DFT results

Calculations on Mg6As3Bi (space group R-3m) (+0.75% biaxial strain in the (0001) plane) with rSCAN yield a DOS near EF (about ±0.2 eV) of 0.094 states/eV per atom.
Calculations on RhPtCu6 (space group P-6m2) (+2% biaxial strain in the (10-10) plane, other dimensions held) with DFT-PBE yield a DOS near EF (about ±0.2 eV) of 0.589 states/eV per atom and an average in-plane normal stress (+ tensile, − compressive) of 6.145 GPa.
With DFT-PBEsol, we obtain for PtHgO2 (space group P21/c) a volume of 14.9 A^3/atom.
Calculations on a 2D slab of Ta2V2Se3STe4 (on the lattice of Ta2Nb2Se3STe4) with DFT-PBE yield a DOS near EF (about ±0.2 eV) of 0.381 states/eV per atom, a spin polarisation near the Fermi level of -13.67 % and a maximum local spin moment of 1.273 μ_B.
With DFT-PBE, we obtain for CaCeZr2O7 (space group No. 74) (-1.5% biaxial strain in the (100) plane) a d_max from Ce to its first coordination shell of 2.528 Å and a lattice strain Δd/d0 of the (100) planes of 1.043 %.
With r²SCAN+rVV10, we obtain for Sc2PCl2Br (space group No. 10) a theoretical minimum direct energy gap of 1.838 eV.
Calculations on CdMnTe2 (space group No. 160) with PET-OMat-S (machine-learned potential) (remark: not the ground state) yield a volume of 34.1 A^3/atom.
Calculations on InGaSTe (space group No. 6) with DFT-r2SCAN (remark: doubtful: the k-points may have missed a band edge, or a crossing of bands) yield an average electron effective mass of 0.38 m_0.
Calculations on GeHf3O8 (space group No. 5) (+3.38% shear strain between [001] and [010]) with DFT-PBEsol yield a ⟨dNN⟩ of 1.850 Å, a shortest O–X distance (X in the first shell) of 1.745 Å and a d_max from O to its first coordination shell of 1.945 Å.
Calculations on CsAu3S2 (space group No. 164) with WC yield a volume of 27.0 A^3/atom. When it is measured, the volume is 28.11 Å³/atom (diffraction).
With DFT (LDA), we obtain for YScAlN3 (space group No. 156) (-2.4% biaxial strain in the (10-10) plane, other dimensions held) (remark: doubtful: the gap is so narrow that the bands may be crossed or inverted) a theoretical minimum direct energy gap of 1.220 eV.
With DFT-PBEsol, we obtain for Li2AsCl (space group No. 187) a DOS near EF (about ±0.2 eV) of 0.094 states/eV per atom.
With r²SCAN+rVV10, we obtain for delta-MoN (space group P63mc) a DOS near EF (about ±0.4 eV) of 0.379 states/eV per atom.
Calculations on a 2D slab of Sb2SeTe2 (+2% uniaxial strain along a shortest lattice vector) with HSE06@PBE yield a theoretical minimum direct energy gap of 1.194 eV.
Calculations on ordered Hf0.5Zr0.5 (space group No. 187) with PET-MAD-S 1.6 (machine-learned potential) yield a volume of 23.0 A^3/atom.
Calculations on HfZr2O6 (space group No. 139) with DFT-PBEsol yield a Hill-averaged shear modulus GH of 114.5 GPa, a Hill-averaged Young's modulus of 299.5 GPa, a second-order elastic constant C11 of 405.7 GPa, a second-order elastic constant C12 of 266.8 GPa and a second-order elastic constant C13 of 108.4 GPa.
Calculations on TiBiSc2O6 (space group No. 155) (at 4 GPa) with AM05+U yield a magnetization M of 0.08 μB/atom.
Calculations on CdCl2 (space group No. 166) with PBE+D3(BJ) yield a low-frequency dielectric constant of 7.0.
With optB88-vdW, we obtain for Mo2NbCN2 (space group No. 156) a DOS near EF (about ±0.2 eV) of 0.337 states/eV per atom.
With PBE+D3(BJ), we obtain for Mo4SSe3Te4 (space group No. 156) (-1.6% biaxial strain in the (0001) plane) a length of lattice vector a of 3.308 Å, a lattice constant c of 26.42 Å, a D_calc of 7.713 g/cm³, a ⟨dNN⟩ of 2.577 Å, a shortest Se–X distance (X in the first shell) of 2.524 Å and a d_max from Se to its first coordination shell of 2.533 Å.
With PET-OMat-S (machine-learned potential), we obtain for KYS2 (space group No. 166) (+3% biaxial strain in the (0001) plane, other dimensions held) an E(ε) − E(0) of 15.91 meV per atom and an average in-plane normal stress (+ tensile, − compressive) of 3.063 GPa.
With PBE+D2, we obtain for halite (NaCl) a low-frequency dielectric constant of 4.5. Experiment gives NaCl (Fm-3m) a static permittivity of 5.9 (halite, at 1 MHz).
Calculations on a sheet of PbFI (+1.5% biaxial strain in its plane) with DFT-HSE06 yield an electron affinity (EA) of 4.08 eV.
Calculations on beta-Nb2N (-2.4% biaxial strain in the (0001) plane) with DFT (LDA) yield a length of lattice vector a of 5.111 Å, a lattice constant c of 5.030 Å, a D_calc of 8.749 g/cm³, a ⟨dNN⟩ of 2.116 Å, a shortest N–X distance (X in the first shell) of 2.115 Å and a d_max from N to its first coordination shell of 2.122 Å. Experimentally, unstrained Nb2N (P-31m) has a = 5.267, c = 4.987 Å. Experimentally, unstrained Nb2N (phase not stated) has a density of 8.08 g/cm³.
Calculations on Al2Ru (space group Fm-3m) (on the lattice of Al2Cu) with r²SCAN+SOC yield a DOS near EF (about ±0.2 eV) of 0.361 states/eV per atom and an average Fermi velocity of 8.538 10⁵ m/s.
Calculations on Cs2AuCuO2 (space group No. 12) with DFT-PBEsol (remark: without LO-TO splitting) yield a highest Γ-point phonon frequency of 605 cm⁻¹.
Calculations on AgCuO2 (space group No. 12) (-3% biaxial strain in the (001) plane) with DFT-PBE (remark: doubtful) yield a length of lattice vector a of 6.382 Å and a D_calc of 6.538 g/cm³. Experiment gives AgCuO2 (C2/m) a = 6.076, b = 2.809, c = 5.873 Å (neutron powder diffraction, on the paper's own axes).
With DFT-PBEsol, we obtain for PdSe2 (space group No. 205) a length of lattice vector a of 6.153 Å, a D_calc of 7.538 g/cm³, a ⟨dNN⟩ of 2.492 Å, a shortest Pd–X distance (X in the first shell) of 2.571 Å and a d_max from Pd to its first coordination shell of 2.571 Å. Measurements on PdSe2 (distorted pyrite-type orthorhombic, Pbca) find a density of 6.77 g/cm³.
Calculations on cubic CsPbBr3 (space group No. 221) (+1.5% biaxial strain in the (001) plane, other dimensions held) with AM05 yield an average electron effective mass of 0.22 m_0.
Calculations on CsKGe2Cl6 (space group No. 123) with DFT-r2SCAN (remark: doubtful: it includes the strain energy of another functional's geometry) yield a formation enthalpy of -1.46 eV atom⁻¹.
With WC, we obtain for BaSrHfTiO6 (space group No. 216) a volume of 13.2 A^3/atom.
Calculations on a 2D slab of CdF2 with DFT-PBEsol (remark: doubtful) yield a harmonic mean of the directional hole effective masses of 1.861 m_0.